When monoclinic HgMoO₄ (C2/c, No. 15) is calculated with r²SCAN, the computed band gap Eg is 2.6 eV.
When MgNi7Sn4O16 (R-3m) is calculated with HSE, the computed band gap Eg is 2.4 eV.
We ran DD-RSH-CAM with spin-orbit coupling on Li3Cu2Al5S10 (I-42d) and found that its computed band gap Eg is 4.6 eV.
When orthorhombic Fe₁₄GeMn (Cmmm, No. 65) is calculated with r²SCAN, the computed band gap Eg is 0.0 eV.
We ran HSE on orthorhombic ordered K₀.₅Li₀.₅C (Pmmn, No. 59) and found that its computed band gap Eg is 5.1 eV.
When rhombohedral F₂SZn (R3, No. 146) is calculated with HSE, the computed band gap Eg is 3.9 eV.
When YSiTe3 (R-3) is calculated with r²SCAN+rVV10, the computed band gap Eg is 1.2 eV.
Experiment gives GeSe2 (P21/c) a band gap of 2.74 eV (at an unstated temperature). When orthorhombic GeSe₂ (Fdd2, No. 43) is calculated with an optimally tuned hybrid with spin-orbit coupling, the computed band gap Eg is 2.9 eV.